{"compound": "C₃H₃N₇O₃", "space_group": "P-1", "system": "(100) biaxial strain, ε = -1.6%", "method": "HSE06+D3", "calculated band gap [eV]": 4.39}
{"compound": "PtCo₂W", "space_group": "P4/mmm", "method": "DFT-PBEsol", "bulk modulus [GPa]": 311}
{"compound": "Co7Pb", "space_group": "I4/mmm", "method": "r²SCAN+SOC", "net magnetic moment [μB/atom]": 1.45}
{"compound": "cubic Laves phase Ir₂Sc", "method": "PBEsol+D3(BJ)", "volume [Å³/atom]": 16.0, "experimental value": "volume = 16.53 Å³/atom (diffraction)"}
{"compound": "ordered ZnS₀.₇₅Te₀.₂₅", "space_group": "R3m", "method": "PET-MAD-S 1.6 (machine-learned potential)", "volume [Å³/atom]": 21.7}
{"compound": "Pb₂CuAgBa", "space_group": "P4/nmm", "method": "PET-MAD-S 1.6 (machine-learned potential)", "lowest optical phonon at the zone centre (negative if imaginary) [cm⁻¹]": 21.96}
{"compound": "MoSeTe", "space_group": "Pm", "system": "(001) biaxial strain, ε = -0.5%", "method": "r²SCAN+D3(BJ)", "longest distance from Mo to its first shell of neighbours [Å]": 2.867, "strain normal to the (001) plane [%]": 0.606}
{"compound": "Sc₂TlRbTe₄", "space_group": "P-6m2", "method": "DFT-r2SCAN", "elastic constant C13 [GPa]": 21.03, "elastic constant C33 [GPa]": 62.72, "elastic constant C44 [GPa]": 20.71, "Poisson's ratio (Hill average)": 0.255, "longitudinal speed of sound in a polycrystal [km/s]": 3.304, "transverse speed of sound in a polycrystal [km/s]": 1.894}
{"compound": "FeErC₂", "space_group": "Amm2", "method": "DFT-PBEsol", "remark": "doubtful", "net magnetic moment [μB/atom]": 0.71}
{"compound": "ZnK₂Se₂", "space_group": "Ibam", "method": "DFT (LDA)", "calculated smallest direct gap [eV]": 2.093, "experimental value": "band gap = 3.4 eV (powder, diffuse reflectance)"}
{"compound": "Rh₂SrSiGe", "space_group": "P4/nmm", "method": "HISS", "remark": "without LO-TO splitting", "highest zone-center phonon frequency [cm-1]": 387}
{"compound": "InPtTi₆", "space_group": "Pm-3", "method": "DFT-PBEsol", "density of states within about 0.2 eV of the Fermi level [states/eV per atom]": 1.210, "shear modulus (Hill average) [GPa]": 61.33, "Young's modulus (Hill average) [GPa]": 160.9, "elastic constant C11 [GPa]": 245.2, "elastic constant C12 [GPa]": 90.89, "elastic constant C44 [GPa]": 52.58}